DFT results

rVV10 predicts that ZrTaSe2Te2 (space group P3m1) (on the lattice of ZrPtSe2Te2) (remark: without LO-TO splitting) has a highest-frequency Γ mode without LO–TO splitting of 226 cm-1. SevenNet-l3i5 (machine-learned potential) predicts that SnSe2O6 (space group P21/c) has a volume per atom of 16.0 Å3/atom. M05-2X gives AgIn5Te8 (space group P-42m) a theoretical minimum direct energy gap of 3.465 eV. In experiments on AgIn5Te8 (alloy, I-42m), the band gap is 0.99 eV (UV-vis absorption). hybrid DFT (HSE06) gives LiZrPtGa (space group F-43m) (+4.5% biaxial strain in the (001) plane, other dimensions held) a theoretical minimum direct energy gap of 2.001 eV. DFT (LDA) predicts that Zr2SnPtSe4Te4 (space group Cm) (remark: doubtful: it includes the strain energy of another functional's geometry) has an excess enthalpy over a mechanical mixture of Pm ZrPtSe2Te2 and Pm ZrSnSe2Te2 of 17.18 meV atom⁻¹. PET-MAD-S 1.6 (machine-learned potential) predicts that MgRa2F6 (space group I4/mmm, #139) has a volume per atom of 16.6 Å3/atom. DFT-PBEsol predicts that TiNbGe (space group P-62m) has a formation energy per atom of -0.63 eV per atom. DFT (r2SCAN) predicts that PtK2SeS (space group C2/c, #15) has a formation energy per atom of -1.10 eV per atom. BEEF-vdW gives Fe2CoSi (space group F-43m) (on the lattice of Fe2CoGe) a near-Fermi-level density of states (DOS, window half-width ≈ 0.2 eV) of 0.547 states/eV per atom, an average Fermi velocity of 3.459 10⁵ m/s, a spin polarisation near the Fermi level of 10.26 % and a largest on-site spin moment of 2.693 Bohr magnetons. DFT (r2SCAN) gives ordered Ta0.5Nb0.5Pd (space group P4/mmm, #123) (remark: without LO-TO splitting) a highest-frequency Γ mode without LO–TO splitting of 224 cm-1. DFT (LDA) predicts that ordered Na0.5Li0.5NbS2 (space group P-3m1, #164) has a volume per atom of 16.1 Å3/atom. vdW-DF3-opt1 predicts that W2TaS2Se4 (space group P3m1, #156) has a volume per atom of 19.8 Å3/atom.